Simulation summary

Calculations on AlGaO₂Cl₂ in Pmm2, no. 25 with SevenNet-l3i5+D3(BJ) (machine-learned potential) yield an average volume per atom of 15.5 Å³/atom.
With HSE, we obtain for WMnAl in I4mm, no. 107 an average volume per atom of 13.3 Å³/atom.
With MS2, we obtain for HfMoSi in P6̄2m, no. 189 an average volume per atom of 16.2 Å³/atom.
Calculations on AuInSn in Ima2, no. 46 with r²SCAN yield an average volume per atom of 22.9 Å³/atom.
Calculations on Nb₃S₂ in I4/mmm, no. 139 with HSE06+D3(BJ) yield an average volume per atom of 15.4 Å³/atom.
With GGA-PBEsol, we obtain for Ti₂Cd in P6₃/mmc, no. 194 an average volume per atom of 17.8 Å³/atom. Experimentally, Ti2Cd (I4/mmm) has a volume of 18.36 Å³/atom (diffraction).
Calculations on In2AlNAs2 in I-4m2 (+0.5% biaxial strain in the (001) plane) with r²SCAN yield an average volume per atom of 21.9 Å³/atom.
Calculations on RuPdGaAl in F4̄3m, no. 216 with r2SCAN+D3(BJ)-ATM yield an average volume per atom of 13.6 Å³/atom.
Calculations on Cr₂S₃Se in P3m1, no. 156 (pressurized to 2 GPa) with rVV10 yield an average volume per atom of 16.8 Å³/atom.
Calculations on VPtGa in F4̄3m, no. 216 with LDA yield an average volume per atom of 16.1 Å³/atom.
With r²SCAN, we obtain for TiGe in P6̄m2, no. 187 an average volume per atom of 21.5 Å³/atom.
With PET-OMAD-S (machine-learned potential), we obtain for RuRh3 in Pmmm an average volume per atom of 13.4 Å³/atom.